TaNbC2 in P-6m2; GGA-PBE; volume per atom: 13.2 Å³/atom
Al in Fm-3m; GGA-PBEsol; electronic DOS in a window of about ±0.4 eV centered on the Fermi energy: 0.390 states/eV per atom; Drude plasma energy ħω_p averaged over directions: 12.45 eV; (ρλ)_avg over directions: 5.013 10⁻¹⁶ Ω m² [lab value: plasma energy = 15.3 eV (Drude fit to optical data), product of resistivity and mean free path = 7.6 10⁻¹⁶ Ω m² (single crystal, by Fuchs' model, residual resistivity against thickness)]
CaMgCd2Cl8 in P2/m, SL with (m, n) = (1, 1); PBE+D3; average electron effective mass: 0.44 m_0
Mg3Sb2As4 in P-43m; rVV10; E_form: -0.11 eV atom⁻¹
CoTa2 in Fm-3m; EAM (force field); volume per atom: 16.9 Å³/atom [lab value: CoTa2 (I4/mcm): volume = 15.49 Å³/atom (diffraction)]
ScInN2 in P3m1, 4 + 4 superlattice; GGA-PBEsol; average electron effective mass: 0.20 m_0
Pb2HfTiN4 in Cm, SL with (m, n) = (1, 1); GGA-PBE; average electron effective mass: 0.44 m_0
InGaAl2N4 in P3m1, SL with (m, n) = (2, 2); PBE0@PBE; computed energy gap: 2.78 eV
ZrTe2 (zirconium ditelluride), freestanding sheet, double layer, interlayer rotation 180°, Te over a subsurface Te site; r²SCAN; work function Φ: 4.94 eV
Ni2MnFe in P-6m2, SL with (m, n) = (1, 1); MEAM (force field); stiffness matrix element C44: 57.33 GPa; ν_VRH: 0.326; longitudinal acoustic velocity (polycrystalline average): 5.636 km/s; aggregate shear-wave velocity V_S: 2.864 km/s; Debye temperature Θ_D from the average sound velocity: 422.2 K
TiPtSi2 in Pmn21; LAK; electronic DOS in a window of about ±0.4 eV centered on the Fermi energy: 0.343 states/eV per atom
HfTiPd2Cd2Zn2 in Pmm2, SL with (m, n) = (1, 1); GGA-PBEsol (remark: doubtful: the average over energy may be far from the value at the Fermi level itself, and can even change the other way); electronic DOS in a window of about ±0.4 eV centered on the Fermi energy: 0.672 states/eV per atom